Computed values

Mo3Nb2Se10 in Cm, no. 8, at 3 GPa by rVV10 => atomic volume 21 Å3/atom
Fe2NiZnP in P4/mmm by SOGGA (remark: not the ground state) => atomic volume 14 Å3/atom
Ni2VTe6 in C2/m, no. 12 by r2SCAN+rVV10 => total magnetic moment per atom 0.2 μB per atom
Mg4S2SeTe in P4/mmm by HSE06 => onset of the high-absorption region (α ≥ 10/μm) 4.348 eV, R(589 nm) 18.79 %, index of refraction at 589 nm 2.530, extinction coefficient k at 589 nm 0.000, index of refraction at 193 nm 2.617, extinction coefficient k at 193 nm 2.413
silver antimony sulfide (AgSbS2) in P4mm, no. 99 by MACE-MPA-0 (machine-learned potential) => formation energy from the elements -0.1 eV per atom; vs expt.: AgSbS2 (phase not stated): formation enthalpy = -103 kJ/mol (298 K, EMF)
Ga3In4P6Sb in R3m, no. 160 by r2SCAN => ρ_calc 4.705 g/cm3, ⟨dNN⟩ 2.473 Å, a-axis length 4.110 Å, cell length c 70.64 Å, average distance from the P site to its 4 nearest neighbors 2.508 Å
Co4Nb2Si3 in P-3m1, no. 164 by r2SCAN (remark: doubtful: a missing or small moment may come from starting with too little spin, or none; without LO-TO splitting) => ω_max(Γ) 378 cm-1
Al2SSe2 in I4_1md, no. 109 by PBEsol => harmonic mean of the directional hole effective masses 0.479 mₑ
CoPd2Sc in P4/mmm, no. 123 by MACE-MPA-0 (machine-learned potential) => lowest optical-branch frequency at the BZ center (negative for an imaginary mode) 112.8 cm-1
In4SiS4 in Cc, no. 9 by PBEsol => formation energy from the elements -0.4 eV per atom
Ge2SSe3 in Cm, no. 8 by r2SCAN0 => calculated electronic band gap 3.0 eV
PbBa2Br3I3 in P-62c, no. 190 by PBEsol => formation energy from the elements -1.8 eV per atom
AgAcSO6 in P312, no. 149 by r2SCAN => formation energy from the elements -1.5 eV per atom
TaNb2Co8Al in R3m by SCAN => total magnetic moment per atom 0.8 μB per atom
corundum-type Ta2Mg4O9, P-3c1 ordering, 67% unlike pairs by HSE06 => calculated direct gap Eg,dir 5.585 eV
beta-gallium selenide in P6_3/mmc, no. 194, -1% uniaxial strain parallel to [11-20] by GLLB-SC => calculated direct gap Eg,dir 1.997 eV; vs expt.: unstrained GaSe (P63/mmc): smallest direct gap = 1.97 eV (powder, diffuse reflectance)
CuP2MoSe6 in C2, no. 5 by PBEsol+DMFT => highest long-lived on-site d-electron moment in the paramagnetic (PM) phase 2.699 μ_B, largest instantaneous d-shell magnetic moment 2.973 μ_B
Mg2SrBaSi2 in P4mm, no. 99, -1.2% uniaxial strain parallel to [100] by PBEsol => calculated electronic band gap 0.0 eV
NbMoInC in P-3m1 by r2SCAN => ρ_calc 8.616 g/cm3, ⟨dNN⟩ 2.356 Å, a-axis length 3.149 Å, cell length c 14.17 Å, average distance from the Mo site to its 3 nearest neighbors 2.129 Å
RuCuSi2 in P4/mmm, no. 123 by PBEsol => formation energy from the elements -0.2 eV per atom
Ru2Ni3Co5 in Amm2, no. 38 by SevenNet-0 (machine-learned potential) => formation energy from the elements 0.1 eV per atom
Zr2Fe2GeSb in I-42d, no spin by r2SCAN => atomic volume 18 Å3/atom
PNO2F6 in C2/m by DD-PBE0 => calculated direct gap Eg,dir 9.909 eV
Nb3Mo3SiGe in R3 by PBEsol => lowest optical-branch frequency at the BZ center (negative for an imaginary mode) 152.4 cm-1
Cu2BaGe in P6_3/mmc, no. 194 by HSE06 => formation energy from the elements -0.3 eV per atom
ZnNi3 in I4/mmm, no. 139 by PBEsol => formation energy from the elements -0.1 eV per atom
Ni7Co3 in Amm2, no. 38 by EAM (force field) => incompressibility 194 GPa
GaMn6Ge in P4/mmm, no. 123, (100) plane strained biaxially by +2%, remaining dimensions unchanged by HSEsol => total magnetic moment per atom 1.0 μB per atom
Pt5S3Se6Te in P3m1 by r2SCAN+D3(BJ) => DOS near EF (about ±0.4 eV) 0.244 states/eV per atom
Pd3Ni2Co in R32, no. 155 by HSE06 => DOS near EF (about ±0.2 eV) 0.460 states/eV per atom, spin polarization near the Fermi level -48.98 %, largest atomic spin magnetic moment 2.525 μ_B
NbBiSn2O6 in R3, no. 146 by optB88-vdW => calculated direct gap Eg,dir 2.383 eV
WTaSi4 in P4/nmm, no. 129 by revTPSS => DOS near EF (about ±0.4 eV) 0.211 states/eV per atom